Simulation summary

r2SCAN run on Mn2SnGe (space group Imm2) finished: atomic volume = 18.1 Å³ per atom
r²SCAN+rVV10 run on triclinic IrScS3 (space group P-1) finished: atomic volume = 19.1 Å³ per atom
r2SCAN run on monoclinic SnCu6 (space group P21/m) finished: atomic volume = 13.5 Å³ per atom
HSE06 run on monoclinic Mn5O8 (space group C2/m) finished: atomic volume = 10.4 Å³ per atom [expt.: volume 10.42 Å³/atom (diffraction)]
r2SCAN run on monoclinic TaCuTe3 (space group P2/m) finished: atomic volume = 27.0 Å³ per atom
r²SCAN+rVV10 run on monoclinic RuMn3TiP4 (space group C2/m) finished: atomic volume = 13.9 Å³ per atom
r2SCAN run on tetragonal VBa2O4 (space group I4/mmm) finished: atomic volume = 15.1 Å³ per atom
r2SCAN run on orthorhombic Sc2LaGe3 (space group Pnma) finished: atomic volume = 22.0 Å³ per atom
r²SCAN+rVV10 run on rhombohedral PbTlYb3Pm3N2 (space group R-3m) finished: atomic volume = 23.1 Å³ per atom
r²SCAN+rVV10 run on tetragonal GeV2S5 (space group P-4m2) finished: atomic volume = 18.8 Å³ per atom
optB86b-vdW run on 1T-NbS2 finished: atomic volume = 19.0 Å³ per atom
r2SCAN run on hexagonal NiFeSi (space group P63/mmc) finished: atomic volume = 11.2 Å³ per atom
r²SCAN+rVV10 run on orthorhombic Ir2SiO7 (space group P2221) finished: atomic volume = 11.2 Å³ per atom
r2SCAN run on orthorhombic La2Si3 (space group Fmmm) finished: atomic volume = 25.4 Å³ per atom
r2SCAN run on orthorhombic CoMnAs (space group Pnma) finished: atomic volume = 13.3 Å³ per atom
r2SCAN run on VGaSi2 (space group P42/mnm) finished: atomic volume = 16.3 Å³ per atom
r2SCAN run on monoclinic FeY2Li2S5 (space group C2/m) finished: atomic volume = 19.3 Å³ per atom
r2SCAN run on Cs2XeF6 (space group Cmce) finished: atomic volume = 23.3 Å³ per atom
r2SCAN run on Mn2GaSi (space group P21) finished: atomic volume = 13.3 Å³ per atom
r2SCAN run on orthorhombic Bi4InCuBa4 (space group I222) finished: atomic volume = 39.0 Å³ per atom
r2SCAN run on Cu3GeO5 (space group Pmma) finished: atomic volume = 12.5 Å³ per atom
r²SCAN+rVV10 run on monoclinic Rh2PtSe5 (space group C2/m) finished: atomic volume = 19.2 Å³ per atom
r2SCAN run on hexagonal Ta2Mg3N4 (space group P63/mmc) finished: atomic volume = 11.6 Å³ per atom
r²SCAN+U+rVV10 run on hexagonal Sn2NiO5 (space group P63/mmc) finished: atomic volume = 12.0 Å³ per atom